| crystal | space group | method | V/N [Å³/atom] | measured |
|---|---|---|---|---|
| LaPtBH | P4/nmm | r²SCAN | 15 | - |
| Si2H6Se | P42nm | r2SCAN+D4 | 16 | Si2H6Se (P43212): volume 14.95 Å³/atom (diffraction) |
| Mg13TlPb5 | Pmmm | r²SCAN | 26 | - |
| BaTi2As2O | P4/mmm | r²SCAN | 20 | - |
| TlGa(SeO4)2 | P321 | r²SCAN | 16 | - |
| Sb3O4Cl | P2/c | r²SCAN | 18 | - |
| Cu3SbSe4 | I-42m | r2SCAN+rVV10 | 22 | volume 22.59 Å³/atom (diffraction) |
| Sr2MnP2 | Ibam | r²SCAN | 25 | - |
| Sr5Mn3O8 | F222 | r2SCAN+U | 15 | - |
| Mg3Zr2Sb3 | P63/mcm | GGA-PBE | 24 | - |
| LiCrPO4 | Fdd2 | r2SCAN+U+rVV10 | 10 | - |
| FeNiP | P-62m | r²SCAN | 11 | - |
| Li7VN4 | P42/nmc | r²SCAN | 9 | volume 9.29 Å³/atom (diffraction) |
| CeSF | P4/nmm | GGA-PBE | 18 | volume 18.58 Å³/atom (diffraction) |
| UAsS | P4/nmm | r²SCAN | 21 | volume 20.41 Å³/atom (diffraction) |
| CsMnVS4 | I-4 | r²SCAN | 29 | - |
| K3FeO3 | C2/m | GGA-PBE | 18 | volume 18.04 Å³/atom (diffraction) |
| Mg2Ir | I4/mmm | GGA-PBE | 17 | - |
| ordered Hf0.2Ti0.8P | R-3m | r²SCAN | 16 | - |
| SrMnTeO6 | P312 | r2SCAN+rVV10 | 13 | - |
| Na2PtC2 | P-3m1 | GGA-PBE | 19 | - |
| Na5Fe6Ge2As4 | Cm | r²SCAN | 20 | - |
| EuInBS4 | Ama2 | r2SCAN+rVV10 | 21 | - |
| AlP | Pm-3n | r²SCAN | 25 | - |